DFT results

PET-OMAD-S (machine-learned potential) predicts that Co9S8 (Fm-3m) (-2% biaxial strain in the (001) plane) has a volume of 13 Å³ per atom. As measured, unstrained Co9S8 (Fm-3m) has a volume of 14.39 Å³/atom (diffraction).
PET-OMat-S (machine-learned potential) predicts that AgPbN (P63mc) has a volume of 19 Å³ per atom.
PET-OMat-S (machine-learned potential) gives WMnB8 (P2/m) a volume of 8 Å³ per atom.
PET-OMat-S (machine-learned potential) predicts that VCuBr2F (P2/m) has a volume of 21 Å³ per atom.
MACE-MPA-0 (machine-learned potential) predicts that InAlO3 (R3c) (-1% (0001) biaxial strain) has a volume of 10 Å³ per atom.
SevenNet-l3i5 (machine-learned potential) predicts that ZrTa2NbN4 (Cmmm) (at a pressure of 3 GPa) has a volume of 11 Å³ per atom.
DFT-r2SCAN gives Ta2W2TiC5 (I4/mmm) a volume of 11 Å³ per atom.
PBE+D3(BJ) predicts that WMoSe4 (Pm) has a volume of 20 Å³ per atom.
CHGNet 0.3.0 (machine-learned potential) predicts that Li2ZnTiH8 (P-1) (at a pressure of 10 GPa) has a volume of 7 Å³ per atom.
MACE-MPA-0 (machine-learned potential) gives NbMo2Al6 (C222) a volume of 16 Å³ per atom.
DFT-PBE gives Sr2HfNbO6 (P4/mmm) a volume of 14 Å³ per atom.
DFT-PBEsol gives C15 CaNi2 a volume of 15 Å³ per atom.